Simulation summary

orthorhombic MgZnBr$_4$ (110) in Cmcm was studied in r2SCAN, where its surface energy equals 0.1 J/m².

Within r2SCAN, GeS2 in P-4m2 is found to have a density of 3.17 g/cm³, an energy above competing phases of 46 meV/atom and a cohesive energy of 3.62 eV/atom. Experimentally, GeS2 (phase not stated) has a density of 2.94 g/cm³ (287 K) and a cohesive energy of 3.63 eV per atom (heats of formation).

Within r2SCAN, tetragonal Rh$_2$PdIn$_3$Ge$_4$ in I4/mmm is found to have a volume of 18 Å³ per atom.

Mg6ZnBe5Si6O24 in P1 was studied in HSE06, where its computed least direct gap equals 6.58 eV.

Within r2SCAN+rVV10, SrCa7Sb8S16F8 in P1 is found to have a net moment of 0.0 μB per atom.

Within r2SCAN+U+rVV10, orthorhombic Cu$_2$AlO$_3$ in Pmmn is found to have an energy of formation of -1.6 eV per atom.

orthorhombic TlCl$_3$ in Fddd was studied in HSE06, where its computed least direct gap equals 3.38 eV.

orthorhombic BaUO$_4$ in Pbcm was studied in r2SCAN+U, where its energy of formation equals -3.4 eV per atom. In the lab, it shows a formation enthalpy of -1994 kJ/mol, or -3.444 eV/atom (compiled experimental value).

D03 TaW$_3$ was studied in r2SCAN, from the Fermi surface, where its mean plasma frequency equals 6.94 eV.

TiGeO4 in Pmn21 was studied in r2SCAN, where its energy of formation equals -2.6 eV per atom.

Within r2SCAN, orthorhombic CoNi$_2$Si$_6$ (010) in Immm (spin-unpolarized) is found to have a surface energy of 1.5 J/m².

Within r2SCAN, orthorhombic Ba2SiO4 in Pnma is found to have a computed least direct gap of 5.40 eV.

monoclinic BiVO$_4$ in C2 was studied in r2SCAN, where its bulk modulus equals 23 GPa. As measured, BiVO4 (C2/c) has a bulk modulus of 150 GPa.

cubic Y$_3$S$_4$ in I$\bar{4}$3d was studied in r2SCAN+rVV10, where its density equals 4.60 g/cm³, its energy above competing phases equals 84 meV/atom, its cohesive energy equals 5.94 eV/atom and its states at Fermi level equals 0.62 per eV per atom.

Within r2SCAN+U, tetragonal BaLa$_2$MnO$_5$ in I4/mcm is found to have a bulk modulus of 111 GPa.

Within G0W0 from r2SCAN, with spin-orbit coupling where it matters, at 300 K, tetragonal SrPb$_4$SeS$_4$ in I4/m (start: r²SCAN, carriers: holes) is found to have a density-of-states mass of the holes by G0W0 of 2.15 mₑ.